Nb3SiTe6 (Pnma): calculated and measured properties

Density
- measured: 6.991 g/cm³ (orthorhombic, single crystal, calculated from X-ray cell)
- calculated, r²SCAN+rVV10: 6.81 g/cm³
- calculated, r²SCAN+D4: 6.74 g/cm³

Volume
- measured: 25.47 Å³/atom (diffraction)
- calculated, r²SCAN+rVV10: 26.15 Å³/atom
- calculated, r²SCAN+D4: 26.43 Å³/atom

Plasma energy
- measured: 1.18 eV (along a, 300 K, infrared conductivity)
- calculated, r²SCAN+rVV10: 1.18 eV